When Mg2HgSeS2 (Cmc2_1) is calculated with r2SCAN+rVV10, the V/N is 24.5 Å^3/atom. When Nb4NiGe (P4/mcc) is calculated with r²SCAN, the V/N is 16.3 Å^3/atom. When Cd2AsI (Pna2_1) is calculated with r2SCAN+rVV10, the V/N is 33.2 Å^3/atom. We ran r2SCAN+U on CuNiMnO4 (Imma) and found that its V/N is 10.2 Å^3/atom. We ran r²SCAN on SrAgP (P63/mmc) and found that its V/N is 23.3 Å^3/atom. Experiment gives it a volume of 23.09 Å³/atom (diffraction). We ran r²SCAN on MgIn5S8 (F-43m) and found that its V/N is 23.2 Å^3/atom. We ran r2SCAN+rVV10 on Cu3GaTe4 (I-42m) and found that its V/N is 25.6 Å^3/atom. When KH2PO3S (Cm) is calculated with HSE06+D3, the V/N is 13.9 Å^3/atom. In the lab, it shows a volume of 14.40 Å³/atom (293 K, diffraction). When Sc2ZrCo (Pnma) is calculated with r²SCAN, the V/N is 20.2 Å^3/atom. We ran r²SCAN on ZrMoGe (Pnma) and found that its V/N is 17.5 Å^3/atom. When Cu2HgSnSeS3 (Cm) is calculated with r²SCAN, the V/N is 22.1 Å^3/atom. When Hf4C3N (R-3m) is calculated with r²SCAN, the V/N is 12.3 Å^3/atom. When Cr3B2 (P4/mbm) is calculated with r²SCAN, the V/N is 8.9 Å^3/atom. We ran r²SCAN on lithiotantite (LiTa3O8) and found that its V/N is 11.4 Å^3/atom. Experimentally, LiTa3O8 (C2/c) has a volume of 11.41 Å³/atom (diffraction). When Na2SeO4 (P2_1/c) is calculated with r2SCAN+rVV10, the V/N is 11.7 Å^3/atom. Experiment gives Na2SeO4 (Fddd) a volume of 13.94 Å³/atom (diffraction). We ran r²SCAN on BaTi2Nb2O6 (P4/mmm) and found that its V/N is 12.6 Å^3/atom. We ran r2SCAN+rVV10 on Y5Se4S (R-3m) and found that its V/N is 23.1 Å^3/atom. We ran HSE06+D3 on skippenite (Bi2TeSe2) (R-3m) and found that its V/N is 28.9 Å^3/atom. In experiments on Bi2TeSe2 (R-3m), the volume is 29.43 Å³/atom (diffraction). We ran r²SCAN on Ca3YIn4 (P4/mmm) and found that its V/N is 27.8 Å^3/atom. We ran r²SCAN on HfTa6Mo5 (Immm) and found that its V/N is 17.1 Å^3/atom. When TaW2C2 (R-3m) is calculated with r²SCAN, the V/N is 11.9 Å^3/atom. When Ba2PtAl (Amm2) is calculated with r²SCAN, the V/N is 33.5 Å^3/atom. When Y3InO6 (Ia-3) is calculated with HSE, the V/N is 14.4 Å^3/atom. When Mg2CdZn2S5 (Imm2) is calculated with r2SCAN+rVV10, the V/N is 21.6 Å^3/atom. When Sr3Sc2O5I2 (I4/mmm) is calculated with HSE06+D3, the V/N is 18.7 Å^3/atom. We ran r²SCAN on MgZn3Se4 (P-43m) and found that its V/N is 23.6 Å^3/atom. We ran r²SCAN on Co5Ni4 (I4/mmm) and found that its V/N is 10.6 Å^3/atom. We ran HSE on TiSn9O20 (C2/m) and found that its V/N is 11.8 Å^3/atom. We ran r²SCAN on Ag2HfF7 (C2/c) and found that its V/N is 11.9 Å^3/atom. When ZnAl4As4S (R3m) is calculated with r²SCAN, the V/N is 22.3 Å^3/atom. We ran r²SCAN on Rb3Ta(O2)4 (I-42m) and found that its V/N is 16.7 Å^3/atom. In the lab, it shows a volume of 16.76 Å³/atom (diffraction). When CuMn2O4 (P4_332) is calculated with r2SCAN+U, the V/N is 10.4 Å^3/atom. When CuMn2O4 (Fd-3m) is measured, the volume is 10.25 Å³/atom (diffraction).